{"compound": "MgSnO2", "space_group": "Pmm2", "method": "DSH", "calculated widest gap near the Fermi level [eV]": 2.332, "calculated gap between filled and empty levels [eV]": 2.332}
{"compound": "tetragonal AsB2P", "space_group": "I-42d", "system": "arsenic-site tin (SnAs), site fraction 1/10", "method": "r2SCAN", "calculated widest gap near the Fermi level [eV]": 1.213, "calculated gap between filled and empty levels [eV]": 0.000}
{"compound": "theta-aluminium oxide", "system": "oxygen-site hydrogen (HO) (site 1 of 3), with 4.17% hydrogen", "method": "HSE06", "calculated widest gap near the Fermi level [eV]": 4.836, "calculated gap between filled and empty levels [eV]": 1.704, "net spin moment of the cell [μB]": 1, "largest spin moment on one atom [μB]": 0.088, "observed": "undoped Al2O3 (θ, C2/m): band gap = 7.4 eV"}
{"compound": "Cu3NbSeTe3", "space_group": "R3m", "system": "Sb substituting for Se, 1 in 4", "method": "r2SCAN", "calculated widest gap near the Fermi level [eV]": 1.034, "calculated gap between filled and empty levels [eV]": 0.000}
{"compound": "orthorhombic K3NbO9Ta2", "space_group": "Cmmm", "system": "neutral fluorine at an interstitial site (F_i), 30-atom host supercell", "method": "vdW-DF-cx", "remark": "doubtful", "calculated widest gap near the Fermi level [eV]": 0.975}
{"compound": "rhombohedral Al2As7Ga4In", "space_group": "R3m", "system": "neutral gallium vacancy (VGa) (site 3 of 4), 42-atom host supercell", "method": "MS-PBEl", "remark": "doubtful", "calculated widest gap near the Fermi level [eV]": 0.210}
{"compound": "wolframite-type ScNbO4", "space_group": "P2/c", "system": "Y substituting for Nb, 1 in 4", "method": "TM", "calculated widest gap near the Fermi level [eV]": 3.333, "calculated gap between filled and empty levels [eV]": 0.000, "observed": "undoped ScNbO4 (monoclinic wolframite-type, P2/c): band gap = 4.8 eV (powder, UV-vis diffuse reflectance)"}
{"compound": "trigonal AtBrGe", "space_group": "P3m1", "system": "neutral astatine-on-bromine antisite (AtBr), 27-atom host supercell", "method": "r2SCAN", "calculated widest gap near the Fermi level [eV]": 1.729, "calculated gap between filled and empty levels [eV]": 1.729}
{"compound": "Ga3Al3P2As4", "space_group": "Pm", "system": "Te substituting for As (site 4 of 4), 1 in 8", "method": "PBEsol", "calculated widest gap near the Fermi level [eV]": 1.010, "calculated gap between filled and empty levels [eV]": 0.000}
{"compound": "trigonal As2GaIn7P6", "space_group": "P3m1", "system": "indium-site lead (PbIn) (site 7 of 7), site fraction 1/21", "method": "HSE06", "calculated widest gap near the Fermi level [eV]": 0.224, "calculated gap between filled and empty levels [eV]": 0.000}
{"compound": "wolframite-type scandium orthotantalate", "system": "tantalum-site iridium (IrTa), with 12.5% iridium", "method": "HSE06", "calculated widest gap near the Fermi level [eV]": 2.166, "calculated gap between filled and empty levels [eV]": 1.718, "net spin moment of the cell [μB]": 2, "largest spin moment on one atom [μB]": 0.983}
{"compound": "orthorhombic C2A", "space_group": "Fmmm", "system": "aluminum-site indium (InAl) (4-fold site), site fraction 1/8", "method": "HSEsol", "calculated widest gap near the Fermi level [eV]": 4.131, "calculated gap between filled and empty levels [eV]": 4.131}
{"compound": "rhombohedral Al5AsGa3P7", "space_group": "R3m", "system": "gallium-site tin (SnGa) (site 1 of 3), site fraction 1/9", "method": "HSE06", "calculated widest gap near the Fermi level [eV]": 1.918, "calculated gap between filled and empty levels [eV]": 0.000}
{"compound": "rhombohedral BiAlO3", "space_group": "R3c", "method": "HSE06", "calculated widest gap near the Fermi level [eV]": 4.229, "calculated gap between filled and empty levels [eV]": 4.229}
{"compound": "NaAg2Cl3", "space_group": "I4/mmm", "system": "Br substituting for Cl (next to 5 Ag and 1 Na), 1 in 15", "method": "PBEsol", "calculated widest gap near the Fermi level [eV]": 1.126, "calculated gap between filled and empty levels [eV]": 1.126}
{"compound": "triclinic CuKMgS2", "space_group": "P-1", "system": "sulfur-site phosphorus (PS), site fraction 1/12", "method": "HSE06", "calculated widest gap near the Fermi level [eV]": 1.949, "calculated gap between filled and empty levels [eV]": 1.208, "net spin moment of the cell [μB]": 1, "largest spin moment on one atom [μB]": 0.260}
{"compound": "Hf3ZrS7Se", "space_group": "P3m1", "system": "Sb substituting for Hf (site 2 of 3), 1 in 12", "method": "TASK", "calculated widest gap near the Fermi level [eV]": 0.248, "calculated gap between filled and empty levels [eV]": 0.000}
{"compound": "triclinic Ac2MnO2Se2", "space_group": "P-1", "method": "RS-DDH", "calculated widest gap near the Fermi level [eV]": 2.886, "calculated gap between filled and empty levels [eV]": 2.886, "largest spin moment on one atom [μB]": 4.208}
{"compound": "Cs3Cl2Br", "space_group": "P-3m1", "method": "PBEsol", "calculated widest gap near the Fermi level [eV]": 4.561, "calculated gap between filled and empty levels [eV]": 4.561}
{"compound": "monoclinic AgCuGa2Se2Te2", "space_group": "C2", "system": "tellurium-site iodine (ITe), site fraction 1/10", "method": "r2SCAN+D3(BJ)-ATM", "calculated widest gap near the Fermi level [eV]": 0.516, "calculated gap between filled and empty levels [eV]": 0.000}
{"compound": "Mg3Cd2Zn3O8", "space_group": "Cm", "system": "Cl substituting for O (site 4 of 8), 1 in 16", "method": "HSE06", "calculated widest gap near the Fermi level [eV]": 1.655, "calculated gap between filled and empty levels [eV]": 0.000}
{"compound": "orthorhombic silver(I) tricyanomethanide", "space_group": "Ima2", "method": "DD-RSH-CAM", "calculated widest gap near the Fermi level [eV]": 6.275, "calculated gap between filled and empty levels [eV]": 6.275}
{"compound": "rhombohedral LaGaO3", "space_group": "R-3c", "system": "K substituting for La, 1 in 8", "method": "HSE06", "calculated widest gap near the Fermi level [eV]": 4.879, "calculated gap between filled and empty levels [eV]": 0.000, "net spin moment of the cell [μB]": 2, "largest spin moment on one atom [μB]": 0.173, "observed": "undoped LaGaO3 (Pnma): band gap = 4.4 eV"}
{"compound": "trigonal O9Pb3Sn2Ti", "space_group": "P3m1", "system": "neutral tin vacancy (VSn) (site 1 of 2), 30-atom host supercell", "method": "r2SCAN", "remark": "doubtful: the moment doesn't fit the electron count, so bands are partly filled on this k-mesh", "calculated widest gap near the Fermi level [eV]": 1.834, "calculated gap between filled and empty levels [eV]": 0.000}
{"compound": "triclinic silver orthoarsenate", "space_group": "P-1", "method": "HSE06", "remark": "doubtful", "calculated widest gap near the Fermi level [eV]": 1.281, "calculated gap between filled and empty levels [eV]": 1.281, "observed": "Ag3AsO4 (P-43n): band gap = 1.6 eV (powder)"}
{"compound": "reidite (ZrSiO4)", "space_group": "I41/a", "method": "GW (G0W0 from r2SCAN)", "calculated widest gap near the Fermi level [eV]": 6.301, "calculated gap between filled and empty levels [eV]": 6.301, "observed": "ZrSiO4 (amorphous): band gap = 6.0 eV"}
{"compound": "trigonal BGa3N3P", "space_group": "P3m1", "system": "neutral phosphorus vacancy (VP), 32-atom host supercell", "method": "r2SCAN+D4", "calculated widest gap near the Fermi level [eV]": 0.367, "calculated gap between filled and empty levels [eV]": 0.367}
{"compound": "monoclinic AsS2Sb2", "space_group": "C2/m", "method": "HSE06+D3(BJ)", "calculated widest gap near the Fermi level [eV]": 0.336, "calculated gap between filled and empty levels [eV]": 0.336}
{"compound": "tetragonal I4STl6", "space_group": "P4/mnc", "system": "iodine-site chlorine (ClI), site fraction 1/16", "method": "PBEsol", "calculated widest gap near the Fermi level [eV]": 1.361, "calculated gap between filled and empty levels [eV]": 1.361, "observed": "undoped I4STl6 (P4/mnc): band gap = 2.04 eV"}
{"compound": "triclinic HgSe2Zn", "space_group": "P1", "method": "GW (G0W0 from r2SCAN)", "calculated widest gap near the Fermi level [eV]": 0.631, "calculated gap between filled and empty levels [eV]": 0.631}
{"compound": "alpha-PbO2-type stannic oxide", "system": "tin-site palladium (PdSn), site fraction 1/8", "method": "DD-PBE0", "calculated widest gap near the Fermi level [eV]": 3.722, "calculated gap between filled and empty levels [eV]": 3.722, "observed": "SnO2 (Pbcn): band gap = 3.74 eV (film, optical transmission)"}
{"compound": "BiInSb2Te6", "space_group": "P1", "system": "neutral Te vacancy (site 3 of 6), 30-atom cell", "method": "M11", "remark": "doubtful", "calculated widest gap near the Fermi level [eV]": 3.680, "calculated gap between filled and empty levels [eV]": 3.680}